IrCsTe<sub>2</sub> (space group R-3m) was studied in DFT (r2SCAN), where its hole conductivity effective mass (directional harmonic mean) equals 0.861 m0.

Within vdW-DF-cx, Sn<sub>2</sub>Ba<sub>3</sub>S<sub>7</sub> (space group I4/mmm) is found to have a N(E) within ~0.4 eV of E<sub>F</sub> of 0.347 states/eV per atom.

Within PET-MAD-S 1.6 (machine-learned potential), MgZnO2 (space group P-4m2) is found to have a mean κ<sub>lat</sub> (T = 300 K) of 41.02 W/m-K, a lattice thermal conductivity perpendicular to the c axis at 300 K of 45.55 W/m-K, a lattice contribution to the c-axis thermal conductivity at 300 K of 31.96 W/m-K and an average lattice thermal conductivity of the isotopically pure crystal at 300 K of 44.79 W/m-K.

Ir<sub>6</sub>Hf<sub>3</sub>In<sub>2</sub>Mg (space group Immm) was studied in r²SCAN+SOC (remark: doubtful: it includes the strain energy of another functional's geometry), where its formation energy equals -0.78 eV per atom.

GeSi2 (space group I41/amd) was studied in SOGGA11 (remark: doubtful: the gap is so narrow that the bands may be crossed or inverted), where its computed min. direct gap equals 0.130 eV.

AlInMg<sub>3</sub>S<sub>6</sub> (space group R3m) was studied in B1WC, where its computed min. direct gap equals 1.538 eV.

Within MACE-MPA-0 (machine-learned potential), In<sub>2</sub>AuNb (space group P4/mmm) (remark: without LO-TO splitting) is found to have a maximum zone-center phonon frequency (no LO-TO splitting) of 186 cm-1.

stannite Cu2HgSnSe4 (space group I-42m) was studied in DFT (PBEsol), where its formation energy equals -0.26 eV per atom.

Within MACE-MPA-0 (machine-learned potential), GaHg<sub>2</sub>CuTe<sub>4</sub> (space group Cm) is found to have a formation energy of -0.22 eV per atom.

Within PET-OMAD-S (machine-learned potential), SiO<sub>2</sub> (silica) (space group C222<sub>1</sub>) (external pressure of 4 GPa) (remark: without LO-TO splitting) is found to have a maximum zone-center phonon frequency (no LO-TO splitting) of 1248 cm-1. In the lab, SiO2 (rutile (stishovite), P42/mnm) at ambient pressure shows a highest zone-centre phonon of 967 cm⁻¹ (Raman scattering).

zinc-blende boron nitride was studied in PBEsol0, where its V/N equals 5.8 Å³ per atom. Experimentally, BN (F-43m) has a volume of 5.91 Å³/atom (diffraction).

Zr<sub>3</sub>S<sub>3</sub>Se<sub>2</sub>Te (space group Cm) (under biaxial strain of -0.75% in the (001) plane) was studied in r²SCAN+D3(BJ), where its unit cell dimension a equals 19.35 angstrom, its cell length b equals 3.733 angstrom, its c-axis lattice parameter equals 6.273 angstrom, its ρ equals 4.809 g/cm³, its average nearest-neighbor distance ⟨d<sub>NN</sub>⟩ equals 2.610 angstrom and its shortest Se–neighbor distance in the first coordination shell equals 2.657 angstrom.